Computed values

With MACE-MPA-0 (machine-learned potential), we obtain for AgCd2GaSe4 (space group No. 121) an atomic volume of 28 Å3/atom.
With r2SCAN, we obtain for YScIn2N4 (space group No. 99) (-2% uniaxial strain parallel to [001]) an atomic volume of 13 Å3/atom.
With CHGNet 0.3.0 (machine-learned potential), we obtain for B27 titanium monosilicide an atomic volume of 15 Å3/atom.
Calculations on α-strontium metasilicate (space group No. 15) with HSE06 yield an atomic volume of 15 Å3/atom. Experimentally, it has a volume of 14.92 Å³/atom (293 K, diffraction).